Simulation summary

Ti3BN (Cmcm, orthorhombic) by r²SCAN → E_form -1.18 eV atom⁻¹
RuTaSb (F-43m, cubic) by rev-vdW-DF2 → net magnetic moment μ 0.00 μB/atom
NbMg2EuN4 (Fmm2, orthorhombic) by r²SCAN → E_form -1.10 eV atom⁻¹
Al7Pt2Mo (I4/mmm, tetragonal) by r²SCAN → E_form -0.65 eV atom⁻¹
Ba(OH)2 (Imm2) by r2SCAN+rVV10 → V/N 13.5 Å³/atom; vs experimental value: Ba(OH)2 (P21/c): volume 12.40 Å³/atom (150 K, diffraction)
BiBa3O3Br3 (R3m, rhombohedral) by a learned potential, on a structure that the potential relaxed and DFT didn't → volume of the MLFF-optimized structure without DFT optimization 28.01 Å³/atom, MLIP formation energy (MLIP-relaxed structure, no DFT relaxation) -2.459 eV atom⁻¹, MLP-predicted formation energy with respect to competing phases for a structure relaxed by the MLP only, without DFT 36 meV per atom
PbCaLi2 (Fm-3m, cubic) by r2SCAN+rVV10 → mass per unit volume 5.14 g/cc, decomposition energy ΔE_d (compound minus competing phases) -43 meV per atom, E_coh 2.66 eV atom⁻¹, density of states at the Fermi energy 0.02 per eV per atom
CrCl2 (Pnnm) by r2SCAN+rVV10 → E_form -1.45 eV atom⁻¹; vs experimental value: formation enthalpy -94.5 kcal/mol (orthorhombic, 298 K)
Pb2ZnWO6 (lead zinc tungstate) (Imm2, orthorhombic) by r2SCANh → E_form -1.78 eV atom⁻¹
Heusler MnCo2Si by PBE → E_form -0.43 eV atom⁻¹; vs experimental value: formation enthalpy -169.6 kJ/mol, or -0.4394 eV/atom (powder, 298 K, high-temperature direct synthesis calorimetry)
TcNbPbNaO6 (Cm, monoclinic) by HSE06 → V/N 12.2 Å³/atom
SnCdNa2Te4 (I-4, tetragonal) by HSE06 → theoretical lowest direct bandgap 1.92 eV